Calculated properties

[HSE06+D3(BJ)] C2H5N7O4 (P21/c), at 1 GPa (remark: doubtful: the cell isn't fully relaxed): mean atomic volume = 9.1 Å^3/atom; vs observed: C2H5N7O4 (P21/c) at ambient pressure: volume 9.37 Å³/atom (153 K, diffraction)